Cu2CaO4 in I41/a, tetragonal, -4.5% biaxial strain parallel to (001)
functional: BLYP+D3
CBM effective mass: 2.32 m_e

HgSiO3 in C2/m, monoclinic, at 6 gigapascals
functional: PET-OMAD-S (machine-learned potential)
volume per atom: 11.0 A^3/atom

zinc-blende SiGe
functional: HSE03
theoretical lowest direct band-gap energy E_dir: 2.053 eV

ReMoSe4, two-dimensional crystal, uniaxial Δa/a_0 = +2.25% at fixed transverse dimensions, with a the shortest lattice vector
functional: rev-vdW-DF2
WF: 4.43 eV

Ba7CaZr8O24 in Pm-3m
functional: DFT (LDA)
theoretical lowest direct band-gap energy E_dir: 2.984 eV

GeBiSbS4, two-dimensional crystal
functional: DFT-PBE
EA: 4.89 eV

NiCdNaF6 in P-31c, trigonal
functional: PBE+U
largest on-site spin moment: 2.330 Bohr magnetons

Ni3CoSi8 in R-3m, rhombohedral, under uniaxial strain of +2% in the [100] direction
functional: GFN1-xTB (tight binding)
strain energy: -0.234 meV atom⁻¹
uniaxial stress σ (positive in tension): -0.358 GPa

NaLiLa2Sn4O12 in Pm
functional: PBEsol+U
CBM effective mass: 0.44 m_e

PtCs2I3F3 in Fmm2, orthorhombic
functional: optB88-vdW
volume per atom: 32.6 A^3/atom

CdGeO3 in R-3c, rhombohedral, -2% biaxial strain parallel to (0001)
functional: DFT-PBEsol
out-of-plane strain normal to (0001): 1.437 %

NbTaTiC3 in P-3m1, trigonal, P-3m1 configuration, 0% heteroatomic pairs
functional: DFT-PBE
volume per atom: 10.9 A^3/atom

GeO2 in C2/c, +1% biaxial strain in the (001) plane, other dimensions held
functional: PBEsol+D3(BJ)
remark: doubtful
m_h* (harmonic average over directions): 5.927 m_e

Ru6NbTa in P4/mmm, tetragonal, under uniaxial strain of +0.75% in the [100] direction
functional: DFT-r2SCAN
cell length c: 7.703 Å
ρ: 12.52 g/cm3
mean NN distance: 2.731 Å
shortest Ru–neighbor distance in the first coordination shell: 2.730 Å
longest center-to-vertex distance in the Ru coordination polyhedron: 2.753 Å
mean lateral strain ε_lat: -0.266 %

Al3Sc2YN6 in C2/m, monoclinic, +2% biaxial strain parallel to (001)
functional: DFT-PBEsol
m_h* (harmonic average over directions): 0.462 m_e
strain energy: 11.64 meV atom⁻¹
mean biaxial stress (tension positive): 8.670 GPa

AlGaInAs3 in P3m1, trigonal
functional: SevenNet-0 (machine-learned potential)
polycrystalline shear modulus in the Voigt-Reuss-Hill approximation: 22.05 GPa
E_Hill: 58.07 GPa
elastic constant C11: 86.33 GPa
elastic constant C12: 38.24 GPa
elastic constant C13: 33.01 GPa
elastic constant C33: 94.63 GPa

Pb4SSeTe2 in Pmm2, orthorhombic, (010)-plane biaxial strain: +1.6%, cell clamped out of plane
functional: DFT-PBE
CBM effective mass: 0.14 m_e

CsGeBrI2 in Cm, monoclinic
functional: MACE-MPA-0 (machine-learned potential)
formation energy from the elements: -1.10 eV per atom

EuPbS2 in R-3m, -4.5% biaxial strain in the (0001) plane
functional: PBEsol+U
total magnetic moment per atom: 1.75 Bohr magnetons per atom

Ga4NPAs2 in P-42m, at 2 GPa
functional: GFN1-xTB (tight binding)
volume per atom: 20.0 A^3/atom

Hf2CdSrO6 in Fm-3m, cubic
functional: DFT-PBEsol
bulk modulus B: 178 GPa

Zr2SnCaSe6 in P4/mmm, tetragonal
functional: DFT-PBE
formation energy from the elements: -0.91 eV per atom

Ge3Si5C4 in Pm, monoclinic, at 5 gigapascals
functional: DFT-PBE
longest center-to-vertex distance in the Si coordination polyhedron: 2.533 Å
relative volume change: -3.975 %

CuSe in P4/nmm, tetragonal
functional: r2SCAN+rVV10
volume per atom: 18.8 A^3/atom
experimental value: CuSe (P63/mmc): volume 19.31 Å³/atom (diffraction)

IrPtSi in F-43m, cubic
functional: MACE-MPA-0 (machine-learned potential)
longitudinal sound velocity v_l (polycrystalline): 4.795 km/s
transverse wave speed c_T in a polycrystalline solid: 2.383 km/s
elastic Debye temperature θ_D: 321.2 K

MoWSi4 in Cmme, orthorhombic, (010)-plane biaxial strain: +2%, cell clamped out of plane
functional: WC
density of states within about 0.4 eV of the Fermi energy: 0.125 states/eV per atom

Ge2InGaTe5 in P3m1, trigonal
functional: rev-vdW-DF2
formation energy from the elements: -0.15 eV per atom

Zn2Fe5Tb2 in R-3m, rhombohedral
functional: DFT-PBE
remark: 4f levels left out
theoretical lowest unoccupied minus highest occupied band energy on the Brillouin-zone sampling grid (can exceed the band gap, 0 if smaller than 0.1 eV): 0.00 eV

Sn5MgO6 in Cm, monoclinic, under uniaxial strain of +0.8% in the [010] direction
functional: DFT-PBE
longest center-to-vertex distance in the Sn coordination polyhedron: 2.286 Å
mean lateral strain ε_lat: -0.099 %

WSSe in P-3m1, trigonal, under uniaxial strain of +1.5% in the [11-20] direction
functional: optB88-vdW
frequency of the lowest Γ-point optical mode (negative values denote imaginary frequencies): 23.35 cm^-1

VRuO4 in P21/c, monoclinic, +1% biaxial strain parallel to (001)
functional: DFT-PBEsol
lattice parameter a: 4.833 Å
lattice parameter b: 4.816 Å
cell length c: 4.735 Å
ρ: 6.510 g/cm3
mean NN distance: 1.935 Å
shortest Ru–neighbor distance in the first coordination shell: 1.980 Å

Ga2TeSe in Fmmm, orthorhombic
functional: PET-MAD-S 1.6 (machine-learned potential)
volume per atom: 26.7 A^3/atom